Cu2CdHfTe4 in P-42m was studied in DFT (r2SCAN), where its density equals 6.39 g/cm3, its energy relative to the most stable decomposition products equals 33 meV atom⁻¹ and its cohesive energy of the solid equals 3.56 eV/atom.
CuLu2O4 in Cmce, no. 64 was studied in DFT (r2SCAN), where its magnetic moment equals 0.0 μB per atom.
Within DFT (PBE), Be2H2S3O12 in C2 is found to have a magnetic moment of 0.0 μB per atom.
Within DFT (r2SCAN), Heusler SnFeCo2 is found to have a formation energy of -0.1 eV/atom.
Within r²SCAN+U+rVV10, Rb2MnCl5 in Cmcm is found to have a density of 2.86 g/cm3 and an energy relative to the most stable decomposition products of 14 meV atom⁻¹.
Within HSEsol, cadmium aluminum selenide in Amm2, no. 38 is found to have a magnetic moment of 0.0 μB per atom.
FeRbSe2 in I-4m2, no. 119 was studied in hybrid DFT (HSE06), where its computed electronic band gap equals 1.5 eV.
When CuWO4 (P-1) is measured, the ordered moment is 0.67 μB (for Cu). triclinic copper(II) tungstate was studied in DFT (r2SCAN), where its maximum atomic magnetic moment μ_max equals 0.68 μ_B and its magnetization equals 0.00 T.